Simulation summary

At the r2SCAN level, orthorhombic CrTbO3 (remark: 4f moments left out) shows a maximum local magnetic moment of 2.33 μB, a magnetisation μ0M of 0.00 T and an E(lowest non-FM order) − E(FM) of -37 meV per magnetic atom. Experiment gives CrTbO3 (Pnma) an ordered moment of 8.38 μB (for Tb, neutron diffraction).